compound & space group & system & method & remark & computed smallest direct gap [eV] & observed \\
\hline
ORb$_{6}$Te$_{2}$ & P$\bar{3}$m1 & on the lattice of Cs6OTe2 & hybrid DFT (HSE06) & - & 2.095 & - \\
Sn3TeSe8 & R-3m & +1.5% shear strain between [11-20] and [0001] & HISS & doubtful & 1.380 & - \\
phosphorus (P) & Amm2 & +1% biaxial strain in the (001) plane & mTASK & - & 1.949 & unstrained P (black phosphorus, Cmce): band gap = 0.34 eV (single crystal, literature experiment) \\
GeS$_{6}$TiZr & P3m1 & - & revM06 & - & 2.885 & - \\
α-cristobalite silicon dioxide & - & +2% biaxial strain in the (100) plane & r²SCANh & - & 7.049 & unstrained SiO2 (P42/mnm): optical gap = 8.75 eV (single crystal, 290 K, optical absorption threshold) \\
SrIn2O4 & Pnma & -1.6% biaxial strain in the (001) plane & DFT (r2SCAN) & - & 2.752 & SrIn2O4 (Pnma): optical gap = 3.8 eV (from a Tauc plot, at an unstated temperature, by diffuse reflectance, on a powder) \\
chalcopyrite zinc tin arsenide & I$\bar{4}$2d & - & evGW0@r²SCAN & - & 0.658 & band gap = 0.7 eV (polycrystal, thermal gap from Arrhenius slope of high-temperature conductivity) \\
lanthanum oxyorthosilicate (La$_{2}$SiO$_{5}$) & I4$_{1}$/amd & - & mBEEF & - & 2.888 & - \\
In2Al4P3Sb3 & P3m1 & - & rVV10 & doubtful: the gap is so narrow that the bands may be crossed or inverted & 0.073 & - \\
Cd$_{2}$Hg$_{2}$MgTe$_{5}$ & I$\bar{4}$m2 & - & hybrid DFT (HSE06) & - & 1.011 & - \\
AlAs$_{4}$Ga$_{2}$In & I$\bar{4}$2m & - & DD-RSH-CAM & - & 1.221 & - \\
Ba$_{2}$O$_{3}$Zn & Immm & - & BEEF-vdW & - & 1.292 & - \\